Computed values

tungsten (W), (1 1 1) slab, film thickness 6.4 Å | PW91 | computed band-gap energy 0.0 eV [experimental value: bulk W (Im-3m): band gap = 0 eV (a metal, no gap)]
zinc-blende aluminium phosphide, (1 1 0) slab, film thickness 11.6 Å | HSE06@PBE | computed band-gap energy 1.9 eV [experimental value: bulk AlP (zinc blende, F-43m): band gap = 2.43 eV (298 K)]
rock-salt ScN in Fm-3m, (110) surface, 11.1 Å film | GGA-PBE | computed band-gap energy 0.0 eV [experimental value: bulk ScN (Fm-3m): band gap = 0.9 eV]
Cd$_{3}$ZnSSe$_{3}$ in #8, (0 1 0) slab, film thickness 10.4 Å | HSE | computed band-gap energy 2.6 eV
MgZr3 in Pm-3m, (111) surface, 5.1 Å film | GGA-PBEsol | computed band-gap energy 0.0 eV
TiSi2, (001) film, about 9 Å thick, with Zr for the outermost Ti | GGA-PBEsol | computed band-gap energy 0.0 eV
W$_{2}$MoS$_{6}$ in #8 | DFT-LDA | computed band-gap energy 0.8 eV
tin (Sn) in #74 | GGA-PBEsol | computed band-gap energy 0.0 eV [experimental value: Sn (α (gray tin), Fd-3m): band gap = 0.0 eV (zero-gap)]
Ga$_{3}$PAs$_{2}$ in #8 | GGA-PBE | computed band-gap energy 0.6 eV
orthorhombic cesium lead tribromide | HSE06@PBE | computed band-gap energy 3.6 eV
4H-tin(IV) sulfide, 2D form, 4-layer | HSE06@PBE | computed band-gap energy 2.0 eV [experimental value: bulk SnS2 (4-layer polytype, P63mc): band gap = 2.22 eV (optical absorption)]
HfSnO$_{4}$ in #65 | PBE0@PBE | computed band-gap energy 4.9 eV
Cd6Te3S2Se in Cm | GGA-PBEsol | computed band-gap energy 0.4 eV
CuInSn$_{2}$O$_{6}$ in #146 | GGA-PBE | computed band-gap energy 0.0 eV
In$_{2}$GaAl$_{3}$Sb$_{6}$ in #8 | HSE06@PBE | computed band-gap energy 1.0 eV
Ge$_{2}$BiSb$_{3}$Se$_{8}$ in #8 | HSE (remark: doubtful: the step to a band edge, which was taken from another method's bands, may not hold here) | computed band-gap energy 0.5 eV
GeBi2Se2Te2 in R3m, sheet, 1 layer | r²SCAN+rVV10 | computed band-gap energy 0.2 eV
TiSiN2O in P21 | HSE | computed band-gap energy 3.7 eV
SnPt2SSe5 in Cm, sheet, 1 layer | GGA-PBEsol | computed band-gap energy 1.0 eV
Rh$_{3}$Co$_{7}$Ru$_{2}$ in #150 | GGA-PBE | computed band-gap energy 0.0 eV
lithium bismuthide (Li$_{3}$Bi) in #194, (0001) slab, film thickness 8.5 Å | GGA-PBE | computed band-gap energy 1.0 eV [experimental value: bulk Li3Bi (Fm-3m): band gap = 0.7 eV (thermal gap)]
Sb$_{2}$SeTe$_{2}$ in #6, 2D form, 2-layer | HSE06@PBE | computed band-gap energy 0.6 eV [experimental value: bulk Sb2SeTe2 (alloy, R-3m): band gap = 0.24 eV (300 K, infrared transmission)]
GaAl3P2Sb2 in R3m, (11-20) surface, 8.3 Å film | GGA-PBE | computed band-gap energy 0.9 eV
Ga$_{2}$AlP$_{2}$As in #156, (11$\bar{2}$0) slab, film thickness 5.9 Å | GLLB-SC | computed band-gap energy 1.0 eV